Computed values

Formula  Space group  System  Functional  Remark  Result  observed
VW$_3$  Cmmm  -  DFT (r2SCAN)  -  density of states within about 0.2 eV of the Fermi energy 0.451 states/eV per atom  -
TaWMo$_2$Se$_8$  Pmm2  sheared by +2.25% between the [100] and [001] axes  GFN1-xTB (tight binding)  -  density of states within about 0.4 eV of the Fermi energy 0.304 states/eV per atom; strain energy 1.796 meV atom⁻¹; τ 1.344 GPa  -
CdMnSSe  Cm  ε$_{biax}$ = -1% in the (001) plane  optB88-vdW  -  maximum local spin moment 4.499 μB; strain energy 1.001 meV atom⁻¹; average in-plane stress (σ$_{xx}$ + σ$_{yy}$)/2 (tensile > 0) -0.591 GPa  -
Sr$_2$ZrSnO$_6$  I4/m  +0.8% strain applied along the [001] axis  rigid-ion Morse (force field)  -  volume per atom 13.8 Å³/atom  -
LaScF$_6$  P$\bar{3}$m1  -  SevenNet-l3i5+D3(BJ) (machine-learned potential)  -  VRH shear modulus G 32.66 GPa; Young's modulus (Voigt–Reuss–Hill average) 87.28 GPa; elastic stiffness coefficient c$_{11}$ 132.0 GPa; elastic stiffness coefficient c$_{12}$ 78.17 GPa; elastic stiffness coefficient c$_{13}$ 23.27 GPa; elastic stiffness coefficient c$_{33}$ 305.1 GPa  -
La$_2$FeCoSi$_2$  P$\bar{4}$m2  ε$_{biax}$ = -2.25% in the (001) plane  DFT (PBEsol)  -  strain component in the direction normal to (001) 2.670 %  -
Na$_6$ZnSn$_2$  C2/m  ε$_{biax}$ = -0.8% in the (010) plane  DFT (r2SCAN)  -  volume per atom 27.4 Å³/atom  unstrained Na6ZnSn2 (C2/m): volume = 28.26 Å³/atom (293 K, diffraction)
HfZrN2  P4/mmm  +3% biaxial strain in the (100) plane, other dimensions held  DFT (PBEsol)  -  calculated bandgap energy 0.00 eV  -
Mg$_4$ZrSnO$_8$  P2/m  -  DFT (PBEsol)  -  VRH shear modulus G 80.87 GPa; Young's modulus (Voigt–Reuss–Hill average) 203.7 GPa; polycrystalline Poisson's ratio ν (Hill average) 0.259; longitudinal sound speed in the polycrystalline material 7.375 km s⁻¹; shear sound speed (polycrystalline) 4.204 km s⁻¹  -
GaAlAs$_2$  Pmn2$_1$  -  DFT (PBE)  -  calculated E$_g$^dir 0.940 eV  -
AlSbO$_4$  P3$_1$21  (0001)-plane biaxial strain: +3%, cell clamped out of plane  DFT (PBE)  -  mean nearest-neighbour distance 1.794 Å; shortest bond length from Sb to its first coordination sphere 1.886 Å; longest Sb bond length in the first coordination shell 1.893 Å  -
Pd$_5$IrGeSi$_2$  Amm2  -  PET-OMat-S (machine-learned potential)  without LO-TO splitting  maximum zone-center phonon frequency (no LO-TO splitting) 390 cm⁻¹  -
Hg4SeTe3  R3m  -4.5% biaxial strain in the (0001) plane  MACE-MPA-0 (machine-learned potential)  -  volume per atom 33.5 Å³/atom  -
Mg$_3$Zn$_3$W$_2$N$_8$  Pm  -  SevenNet-l3i5 (machine-learned potential)  -  E$_f$ -0.60 eV atom⁻¹  -
IrO2  P42/mnm  at 4 GPa  DFT (PBEsol)  -  volume per atom 10.5 Å³/atom  IrO2 (P42/mnm) at ambient pressure: volume = 10.68 Å³/atom (diffraction)
wurtzite-derived MgGeN$_2$  -  (100)-plane biaxial strain: +3%, cell clamped out of plane  PBE+D3  -  strain energy 21.50 meV atom⁻¹; average in-plane stress (σ$_{xx}$ + σ$_{yy}$)/2 (tensile > 0) 8.899 GPa  -
Na$_2$MnSnTe$_4$  Cm  sheared by +3.6% between the [010] and [100] axes  DFT (PBE)  -  density of states within about 0.2 eV of the Fermi energy 0.440 states/eV per atom; near-E$_F$ spin polarization 33.40 %; maximum local spin moment 3.617 μB; strain energy 1.050 meV atom⁻¹; τ 0.308 GPa  -
Sn$_2$GeSi$_2$  Imm2  +1.2% strain applied along the [100] axis  DFT (LDA)  -  density of states within about 0.2 eV of the Fermi energy 0.043 states/eV per atom; strain energy 1.225 meV atom⁻¹; σ (uniaxial, tension positive) 1.295 GPa  -
B2 MgSc  -  -  DFT (PBEsol)  -  volume per atom 22.6 Å³/atom  -
FePSe$_3$  R$\bar{3}$  ε$_{biax}$ = -1.2% in the (0001) plane  vdW-DF-cx  doubtful  density of states within about 0.2 eV of the Fermi energy 0.584 states/eV per atom  -
YAlN$_2$  P3m1  -  DFT (r2SCAN)  -  hole conductivity effective mass (directional harmonic mean) 1.953 m0  -
WMoS$_4$  P$\bar{6}$m2  ε$_{biax}$ = -2.4% in the (0001) plane  vdW-DF  -  calculated E$_g$^dir 1.609 eV  unstrained WMoS4 (alloy, P63/mmc): smallest direct gap = 1.85 eV (photoluminescence)
CaMn2Pb2  I4/mmm  spins alternating (110) planes  DFT (PBE)  -  density of states within about 0.4 eV of the Fermi energy 0.712 states/eV per atom; maximum local spin moment 3.703 μB; energy referenced to the solution from a ferromagnetic initial guess -23.26 meV per Mn atom  -
Ga3TeSeS  -  2D form  PBE0@PBE  -  calculated E$_g$^dir 3.229 eV  -
InAl$_2$N$_3$  I$\bar{4}$m2  using the GaAl$_2$N$_3$ cell parameters  DFT (PBE)  -  calculated E$_g$^dir 2.297 eV  -
CdZnS$_2$  P3m1  +1.5% strain applied along the [1$\bar{1}$00] axis  PET-MAD-S 1.6 (machine-learned potential)  -  strain energy 0.860 meV atom⁻¹; σ (uniaxial, tension positive) 0.869 GPa  -
RuIr  P4/mmm  ε$_{biax}$ = +2.25% in the (001) plane  DFT (PBEsol)  without LO-TO splitting  maximum zone-center phonon frequency (no LO-TO splitting) 168 cm⁻¹  -
SnReS$_4$  P3m1  -  DFT (PBE)  -  density of states within about 0.2 eV of the Fermi energy 0.414 states/eV per atom; near-E$_F$ spin polarization 76.91 %; maximum local spin moment 0.857 μB  -
Ba$_2$Pt$_5$Pd$_5$  Cmmm  -  DFT (PBEsol)  -  density of states within about 0.4 eV of the Fermi energy 0.740 states/eV per atom  -
ZrZn$_2$Al  P4/mmm  -  DFT (PBE)  without LO-TO splitting  maximum zone-center phonon frequency (no LO-TO splitting) 307 cm⁻¹  -
Co$_9$Ag  Amm2  -  EAM (force field)  without LO-TO splitting  maximum zone-center phonon frequency (no LO-TO splitting) 303 cm⁻¹  -
3C-AlN  -  -  PET-OMAD-S (machine-learned potential)  -  incompressibility 194 GPa  AlN (wurtzite, P63mc): bulk modulus = 207.9 GPa